Formula & Symmetry & System & Theory & Result & expt. \\
\hline
ordered Cd0.5Hg0.5S0.5Te0.25Se0.25 & Pm, no. 6 & +2.4% [001] uniaxial strain & Stillinger-Weber (force field) & energy relative to the unstrained cell 3.358 meV/atom; uniaxial stress, positive in tension 1.628 GPa & - \\
bismuth tellurium iodide (BiTeI) & - & freestanding sheet, -1% in-plane biaxial strain & MACE-MPA-0 (machine-learned potential) & energy relative to the unstrained cell 1.120 meV/atom; mean in-plane stress, positive in tension -0.321 N/m & - \\
ordered CdSe0.5Te0.5 & R3m, no. 160 & - & PET-OMat-S (machine-learned potential) & shear modulus (Hill average) 13.94 GPa; Young's modulus (Hill average) 37.40 GPa; energy relative to the P3m1 structure 0.27 meV/atom & - \\
BaMnO3 & P63mc & +1.5% biaxial strain in the (0001) plane & MACE-MPA-0 (machine-learned potential) & volume 15.0 Å³/atom & unstrained BaMnO3 (P63/mmc): volume 13.54 Å³/atom (diffraction) \\